## magnesium cadmium sulfide MgCd5S6 [No. 146], neutral V_S (site 3 of 4), 24-atom simulation cell
HSE results
calculated widest gap near the Fermi level: 2.392 eV
calculated gap between filled and empty levels: 2.392 eV

## Pb7Se4Te3 [No. 8], neutral Te_i, 42-atom simulation cell
DFT-LDA results
calculated widest gap near the Fermi level: 0.310 eV
calculated gap between filled and empty levels: 0.310 eV

## ZnGeSn2O6 [No. 146]
r2SCAN+SOC results
calculated widest gap near the Fermi level: 1.435 eV
calculated gap between filled and empty levels: 1.435 eV

## scandium manganese sulfide Sc2MnS4 [No. 12]
HSE results
calculated widest gap near the Fermi level: 2.143 eV
calculated gap between filled and empty levels: 2.143 eV
largest spin moment on one atom: 4.513 μB
experiment: Sc2MnS4 (cubic spinel, Fd-3m): ordered moment = 5.27 μB (single crystal, for Mn, 1.38 K, single-crystal neutron diffraction refinement)

## SnSb2Te4 [No. 166], Mn_Sb, 1 out of 8
HISS results
remark: doubtful: the moment doesn't fit the electron count, so bands are partly filled on this k-mesh
calculated widest gap near the Fermi level: 0.769 eV
calculated gap between filled and empty levels: 0.000 eV
net spin moment of the cell: 4.75 μB
largest spin moment on one atom: 4.692 μB

## lanthanum lead chloride La2PbCl2 [No. 164], neutral V_Pb, 30-atom simulation cell
rVV10 results
remark: doubtful
calculated widest gap near the Fermi level: 0.277 eV

## mercury zinc telluride HgZnTe2 [No. 3], Au_Hg (site 1 of 2), 1 out of 6
HSE results
calculated widest gap near the Fermi level: 0.799 eV
calculated gap between filled and empty levels: 0.000 eV

## Ca3GeN3 [No. 148], C_N, 1 out of 12
RS-DDH results
remark: doubtful: the run may have ended in a false, metastable or unconverged electronic or spin state
calculated widest gap near the Fermi level: 0.815 eV
calculated gap between filled and empty levels: 0.000 eV
net spin moment of the cell: 0.250 μB
largest spin moment on one atom: 0.064 μB

## CaMg2N2 [P-3m1], P substituting for N, 1 in 18
r²SCAN results
calculated widest gap near the Fermi level: 2.494 eV
calculated gap between filled and empty levels: 2.494 eV
experiment: undoped CaMg2N2 (trigonal P-3m1): band gap = 3.2 eV (powder, 300 K, diffuse reflectance)

## In2Al5AsSb6 [Imm2]
DD-r2SCANH results
calculated widest gap near the Fermi level: 1.307 eV
calculated gap between filled and empty levels: 1.307 eV

## magnesium bismuth oxide MgBi2O6 [No. 136], Sb_Bi, 12.5% Sb substitution
r²SCAN results
calculated widest gap near the Fermi level: 0.223 eV
calculated gap between filled and empty levels: 0.223 eV
experiment: undoped MgBi2O6 (trirutile, P42/mnm): band gap = 1.61 eV

## indium gallium phosphide In5GaP6 [No. 1]
HSE results
calculated widest gap near the Fermi level: 1.509 eV
calculated gap between filled and empty levels: 1.509 eV

## pyrite-type SiN2, vanadium at the Si position, 1 out of 16
PBEsol+U results
remark: doubtful: the run may have ended in a false, metastable or unconverged electronic or spin state
calculated widest gap near the Fermi level: 1.532 eV
calculated gap between filled and empty levels: 0.000 eV

## SnGe2Si4 [No. 44]
HSEsol results
calculated widest gap near the Fermi level: 0.529 eV
calculated gap between filled and empty levels: 0.529 eV

## Mg2PN3 [No. 36]
r2SCANh results
calculated widest gap near the Fermi level: 5.100 eV
calculated gap between filled and empty levels: 5.100 eV
experiment: band gap = 5.0 eV (powder, diffuse reflectance)

## magnesium cadmium zinc telluride MgCdZn2Te4 [No. 82]
GW (G₀W₀@r2SCAN) results
calculated widest gap near the Fermi level: 2.481 eV
calculated gap between filled and empty levels: 2.481 eV

## Mo2S3Te [Pmc21], neutral Mo-on-Te antisite, 24-atom cell
r2SCAN+rVV10 results
calculated widest gap near the Fermi level: 0.221 eV
calculated gap between filled and empty levels: 0.221 eV

## CuBS2 [No. 122], Co_B, 1 out of 10
GGA-PBEsol results
remark: doubtful
calculated widest gap near the Fermi level: 0.956 eV
experiment: undoped CuBS2 (I-42d): band gap = 3.61 eV (powder, UV-Vis diffuse reflectance)

## InAlS3, Cl substituting for S (site 1 of 3) in a sheet, 1 in 24
GAM results
calculated widest gap near the Fermi level: 2.277 eV
calculated gap between filled and empty levels: 0.000 eV

## LiNbFeSn [F-43m], Os substituting for Fe, 1 in 8
AM05 results
calculated widest gap near the Fermi level: 0.571 eV
calculated gap between filled and empty levels: 0.571 eV

## strontium zinc oxide Sr2ZnO3 [No. 62], Hg_Zn, 1 out of 8
EV93 results
calculated widest gap near the Fermi level: 2.544 eV
calculated gap between filled and empty levels: 2.544 eV

## Mg2SnSiN4 [No. 121], P_N, 25% P substitution
r²SCAN results
calculated widest gap near the Fermi level: 0.427 eV
calculated gap between filled and empty levels: 0.427 eV

## K4SnO4 [P-1], Ca substituting for K (site 4 of 4), 1 in 16
r2SCAN+rVV10 results
calculated widest gap near the Fermi level: 2.743 eV
calculated gap between filled and empty levels: 0.000 eV

## barium cadmium antimonide Ba2CdSb2 [No. 72], Li_Cd, 25% Li substitution
SOGGA results
calculated widest gap near the Fermi level: 0.347 eV
calculated gap between filled and empty levels: 0.000 eV